hybrid DFT (HSE06) predicts that Hf3TiO8 (space group C222) has a computed electronic band gap of 4.69 eV.
HSE06@PBE gives artroeite (H2PbAlO2F3) a computed electronic band gap of 5.81 eV.
SevenNet-0 (machine-learned potential) gives Sr2SeSO2 (space group Cc) a bulk modulus B_0 of 44 GPa.
DFT-PBE predicts that TaMoCo2 (space group Cmmm) (+3.6% shear strain between [001] and [100]) has a strain energy per atom of 1.348 meV atom⁻¹ and a σ_shear of 0.859 GPa.
rigid-ion Morse (force field) predicts that Ti2SiGeO8 (space group Imm2) (remark: without LO-TO splitting) has an ω_max(Γ) of 957 cm^-1.
DFT (LDA) gives MoNbN2 (space group P-6m2) a computed electronic band gap of 0.00 eV.
r2SCAN+rVV10 gives PtSnReS6 (space group P3m1) a D(E) averaged from about 0.2 eV below to about 0.2 eV above E_F of 0.247 states/eV per atom, a spin polarisation near the Fermi level of -4.12 % and a maximum local spin moment of 2.147 μ_B.
PET-OMat-S (machine-learned potential) gives Pt4AgZnIn2 (space group P4/mmm) a polycrystalline shear modulus in the Voigt-Reuss-Hill approximation of 48.17 GPa, a Young's modulus E in the Hill approximation of 130.8 GPa, an elastic stiffness constant C11 of 192.5 GPa, an elastic stiffness constant C12 of 133.4 GPa, an elastic stiffness constant C13 of 128.4 GPa and an elastic stiffness constant C33 of 210.0 GPa.
DFT (r2SCAN) gives B1 zirconium nitride a volume of 12.1 Å³/atom. In experiments on it, the volume is 11.99 Å³/atom (diffraction).
mBJ predicts that HgZnSe2 (space group P3m1) has a hole eff. mass (directional harmonic avg.) of 0.303 m_0.
PBE+D3(BJ) gives TiSSe (space group P3m1) an elastic stiffness constant C13 of 14.57 GPa, an elastic stiffness constant C33 of 51.50 GPa and an elastic stiffness constant C44 of 19.68 GPa.
r2SCAN+rVV10 predicts that LiSbS3 (space group R3c) has an electron effective mass of 0.66 m_0.
DFT (r2SCAN) gives MoSnS3Se (space group P3m1) a computed electronic band gap of 0.00 eV.
PET-OMat-S (machine-learned potential) predicts that Fe4Co2PtNi (space group Amm2) (-3.6% uniaxial strain along [100], other dimensions held) has a strain energy per atom of 12.31 meV atom⁻¹ and a uniaxial stress (tension positive) of -9.452 GPa.
r2SCAN+rVV10 predicts that SnSi5 (space group P21/m) (+1% biaxial strain in the (001) plane) has an electron effective mass of 0.30 m_0.
DFT-PBEsol predicts that ZrTaN2 (space group P-6m2) (at 2 GPa) has an a of 3.030 Å, a unit-cell edge length c of 5.521 Å, a crystallographic density D_x of 11.35 g/cm³, an avg. NN distance r_NN of 2.208 Å and a mean distance between the zirconium site and the 6 closest atoms of 2.271 Å.
PET-OMat-S (machine-learned potential) gives In7AlP3Sb5 (space group P3m1) (remark: without LO-TO splitting) an ω_max(Γ) of 395 cm^-1.
PET-OMat-S (machine-learned potential) predicts that InAlPAs (space group R3m) (+3% biaxial strain in the (0001) plane) has a lowest ω_opt(Γ) (< 0 if imaginary) of 68.51 cm^-1.
Stillinger-Weber (force field) predicts that CdZn3S4 (space group P3m1) (+1.5% biaxial strain in the (0001) plane) has a volume of 21.3 Å³/atom.
PET-OMat-S (machine-learned potential) gives Mn3InN (space group Pm-3m) a volume of 12.3 Å³/atom.
PET-OMat-S (machine-learned potential) predicts that Co4HfZrSi4 (space group Cmmm) (-1.5% biaxial strain in the (001) plane) has a strain energy per atom of 7.343 meV atom⁻¹ and an average in-plane stress (σ_xx + σ_yy)/2 (tensile > 0) of -5.956 GPa.
hybrid DFT (HSE06) predicts that BiInGa2O6 (space group R3) has a computed electronic band gap of 3.09 eV.
hybrid DFT (HSE06) predicts that a nanosheet of Zr2PtSe6 has an E_vac − E_CBM of 4.41 eV.
DFT-PBE predicts that NbPtSe2Te2 (space group Pm) (on the lattice of VPtSe2Te2) has a D(E) averaged from about 0.2 eV below to about 0.2 eV above E_F of 0.577 states/eV per atom.